Computed values

formula  space group  functional  result  measured
B3 MgS  -  HSE06+D3  unit-cell edge length a 5.593 Å  a = 5.62 Å (zincblende)
Heusler Ru2MnGa  -  DFT-LDA  unit-cell edge length a 5.863 Å  a = 5.992 Å (L21, 298 K)
Na2SO3  P-3  optB88-vdW  unit-cell edge length a 5.474 Å; cell parameter along the c axis 6.067 Å  a = 5.44, c = 6.13 Å (G3_2)
Ag3CuS2  I41/amd  PBE+D3  unit-cell edge length a 8.124 Å; cell parameter along the c axis 12.547 Å  a = 8.648 Å (jalpaite, tetragonal I4_1/amd)
Cu3Au-type PtCu3  -  r2SCAN0  unit-cell edge length a 3.686 Å  a = 3.68 Å (cP4)
auricupride (Cu3Au)  -  HSE  unit-cell edge length a 3.771 Å  a = 3.749 Å (AuCu3 I type (L1_2))
antifluorite Na2Se  -  B3LYP  unit-cell edge length a 6.848 Å  a = 6.823 Å (antifluorite)
full-Heusler Ni2ZrSn  -  vdW-DF3-opt2  unit-cell edge length a 6.269 Å  a = 6.276 Å (diffraction)
γ-Ge3N4  No. 227  r2SCAN+D3  unit-cell edge length a 8.191 Å  a = 8.213 Å (γ, spinel)
SrMn2As2  No. 164  HSEsol  unit-cell edge length a 4.293 Å; cell parameter along the c axis 7.233 Å  a = 4.296, c = 7.3 Å (trigonal CaAl2Si2-type, 300 K, hexagonal setting, powder XRD Rietveld)
Ti2Ag  No. 139  revTPSS  unit-cell edge length a 2.915 Å; cell parameter along the c axis 11.826 Å  a = 2.95 Å (MoSi2 type (C11b))
TaCl5  No. 12  HSEsol  unit-cell edge length a 19.346 Å; unit cell dimension b 18.275 Å; cell parameter along the c axis 6.147 Å; unit cell parameter beta 90.64 deg  -
C15 NbCo2  Fd-3m  revTPSS  unit-cell edge length a 6.655 Å  a = 6.773 Å (C15, 298 K)
DyNiSb  F-43m  r²SCAN  unit-cell edge length a 6.311 Å  a = 6.298 Å (powder)
cubic TiH2  -  r²SCAN  unit-cell edge length a 4.405 Å  a = 4.475 Å (cubic, 300 K)
Sc2Co  No. 140  r2SCANh  unit-cell edge length a 6.406 Å; cell parameter along the c axis 5.661 Å  a = 6.374, c = 5.616 Å (CuAl2 type)
tetragonal KCuF3  No. 140  RPBE  unit-cell edge length a 6.298 Å; cell parameter along the c axis 8.005 Å  a = 5.855, c = 7.846 Å (tetragonal perovskite, 295 K)
Ca3Fe2Si3O12  Ia-3d  HSE06+D3  unit-cell edge length a 11.976 Å  a = 12.048 Å (298 K, X-ray powder diffraction)
K3Mo10O30  C2/m  r2SCANh  unit-cell edge length a 18.466 Å; unit cell dimension b 7.512 Å; cell parameter along the c axis 9.992 Å; unit cell parameter beta 118.79 deg  -
calcite-type FeBO3  R-3c  vdW-DF-cx  unit-cell edge length a 4.629 Å; cell parameter along the c axis 14.367 Å  a = 4.628, c = 14.488 Å (calcite type, 298 K, X-ray powder diffraction)
Heusler Ni2TaAl  -  r2SCAN+D3  unit-cell edge length a 5.908 Å  a = 5.949 Å (Cu2MnAl type)
chalcopyrite AgInTe2  -  r2SCAN+D4  unit-cell edge length a 6.494 Å; cell parameter along the c axis 12.765 Å  a = 6.42, c = 12.59 Å (chalcopyrite, 298 K)
FeBr2  No. 164  optB88-vdW  unit-cell edge length a 3.712 Å; cell parameter along the c axis 6.190 Å  a = 3.74, c = 6.17 Å (CdI2 type)
Rb2AgVS4  Fddd  PBE+D3  unit-cell edge length a 5.757 Å; unit cell dimension b 13.256 Å; cell parameter along the c axis 22.872 Å  a = 5.82, b = 13.359, c = 23.184 Å (diffraction, on the paper's own axes)
gamma′-Ni3Al  -  r²SCAN  unit-cell edge length a 3.526 Å  a = 3.57 Å (L1_2 (γ'), 298 K, stoichiometric)
rock-salt TmAs  -  BEEF-vdW  unit-cell edge length a 5.756 Å  a = 5.711 Å (NaCl type)
Tl4PbTe3  No. 140  r²SCAN  unit-cell edge length a 8.959 Å; cell parameter along the c axis 13.329 Å  a = 8.84, c = 13.06 Å (tetragonal)
Ta2AlC MAX phase  P63/mmc  r2SCAN+D3  unit-cell edge length a 3.063 Å; cell parameter along the c axis 13.873 Å  a = 3.07, c = 13.8 Å (MAX phase)
olivine-type LiNiPO4  -  PBE0  unit-cell edge length a 10.049 Å; unit cell dimension b 5.858 Å; cell parameter along the c axis 4.675 Å  a = 10.02 Å (olivine, orthorhombic Pnma, Pnma setting, on the paper's own axes)
bcc Fe  No. 229  BEEF-vdW  unit-cell edge length a 2.858 Å  a = 2.87 Å (298 K)
tetragonal CsAuCl3 perovskite  I4/mmm  revPBE+D3  unit-cell edge length a 7.496 Å; cell parameter along the c axis 11.054 Å  a = 7.495, c = 10.88 Å (tetragonal distorted perovskite, powder X-ray diffraction)
Hf5Sn3  No. 193  r2SCAN+D3  unit-cell edge length a 8.371 Å; cell parameter along the c axis 5.676 Å  a = 8.36, c = 5.71 Å (D8_8)